Q: What does PBEsol give for the (010) facet of ordered Sn₀.₅Ge₀.₅ (Imm2, #44) (H-capped slab of thickness 7.2 Å)?
A: The ionization energy is 4.52 eV.

Q: What does PBE give for the (100) facet of wurtzite-derived magnesium germanium nitride (5.6 Å thick film)?
A: The electron affinity is 3.48 eV.

Task: estimate the r²SCAN result for Ag₂As₂S₃Te₃ (Cm, #8).
Answer: theoretical band gap 0.00 eV

Q: What does PBEsol give for PZT 50/50 (Cm, #8)?
A: The lattice constant a is 11.68 Å, the lattice constant b is 7.961 Å and the lattice constant c is 9.035 Å.

Q: What does PBE give for the point defect C_B in boron arsenide (I4̄m2, #119) (25% C-doped, under -0.8% (001) epitaxial strain)?
A: The lattice constant a is 3.381 Å, the lattice constant c is 4.784 Å, the mean distance from the doped site to its 4 nearest neighbours is 2.081 Å and the change in volume per atom is -1.027 %.

Q: What does LDA give for Bi2As2Se3Te3 (Pm) (remark: doubtful: it includes the strain energy of another functional's geometry)?
A: The energy of formation is -0.13 eV/atom.

Q: What does PET-OMat-S (machine-learned potential) give for Al₃P₂As (Imm2, #44)?
A: The volume is 21.7 Å³/atom.

Q: What does MACE-MPA-0 (machine-learned potential) give for the (100) surface of stishovite (SiO2) (P42/mnm) (18.9 Å film)?
A: The surface energy is 0.96 J/m2.
Measurements on SiO2 (phase not stated) find a mean surface energy of 0.287 J/m² (surface free energy in vacuo).

Q: What does PBEsol give for rock-salt SnAs (Fm-3m) (remark: doubtful)?
A: The density of states within about 0.4 eV of the Fermi level is 0.361 states/eV per atom.

Task: estimate the LDA result for the (101) facet of tungsten digermanide (I4/mmm, #139) (9.3 Å thick film).
Answer: density of states within about 0.2 eV of the Fermi level 0.424 states/eV per atom

Task: estimate the LDA result for the point defect Sᵢ[0] in ReMo₃S₄Te₄ (Pm, #6) (24 atoms per supercell).
Answer: density of states within about 0.4 eV of the Fermi level 0.227 states/eV per atom

Task: estimate the r²SCAN result for SnFe₃ (P6₃/mmc, #194).
Answer: net moment 1.90 μB/atom
Measurements on SnFe3 (P63/mmc) find a net moment of 1.7 μB/atom (at 2 K, by SQUID magnetometry, on a single crystal).

Q: What does non-SCC DFTB+LJ (tight binding) give for a two-dimensional crystal of 3R graphite (carbon) (4 monolayers)?
A: The theoretical band gap is 0.00 eV.
Experiment gives C (graphene) a band gap of 0.5 eV (monolayer, film, epitaxial layer periodically bonded to SiC substrate, grown at 1360 C; not free-standing graphene, angle-resolved photoemission).

Q: What does PW91 give for the point defect Hg_Si in Heusler MnCo₂Si (Fm3̄m, #225) (sublattice concentration 1/8) (remark: doubtful: the average over energy may be far from the value at the Fermi level itself, and can even change the other way)?
A: The spin polarisation near the Fermi level is 53.46 %.

Q: What does MACE-MPA-0 (machine-learned potential) give for the (10-10) surface of NiAs-type CrSb (P63/mmc) (6.7 Å film)?
A: The surface energy is 0.84 J/m2.

Q: What does SCAN give for the (001) facet of Nb₂TaC₃ (I4/mmm, #139) (6.7 Å thick film)?
A: The work function is 3.42 eV.

Task: estimate the WC result for the (0001) facet of Co₃Nb (P6₃/mmc, #194) (8.3 Å thick film).
Answer: work function 5.07 eV

Task: estimate the PBE result for a neutral Li vacancy (site 1 of 2) in Li2CuS2 (P-4m2) (under -1.5% of biaxial strain in the (001) plane (on the ordered crystal's own axes), 30-atom cell).
Answer: mean outward shift of the defect site's first shell of neighbours 0.034 Å and largest shift of a host atom 0.084 Å

Q: What does LDA give for the point defect V_Al[0] in AlGa₂Sb₃ (I4̄m2, #119) (30-atom simulation cell, -1% equibiaxial strain parallel to (001)) (remark: doubtful)?
A: The net spin moment of the cell is 0.000 μB and the largest spin moment on one atom is 0.000 μB.

Q: What does r²SCAN give for the point defect Siᵢ[0] in FeB-type hafnium monosilicide (Hf-rich limit, 32-atom supercell)?
A: The defect formation energy is 6.47 eV.

Q: What does SevenNet-l3i5 (machine-learned potential) give for silver tantalate (R3̄c, #167)?
A: The energy of formation is -1.99 eV/atom.

Q: What does PBE0@PBE give for the (010) facet of CdSb-type zinc monoantimonide (7.7 Å thick film)?
A: The ionization energy is 5.12 eV.

Task: estimate the HSE06 result for Co₂TiHfSb₂ (R3m, #160).
Answer: theoretical widest gap near the Fermi level 1.453 eV and theoretical gap between filled and empty levels 1.453 eV

Task: estimate the PBEsol result for Rb2Pt3S4 (Fmmm).
Answer: hole mass (harmonic mean over directions) 0.997 m_e and highest zone-centre vibration of the computed cell 390.9 cm⁻¹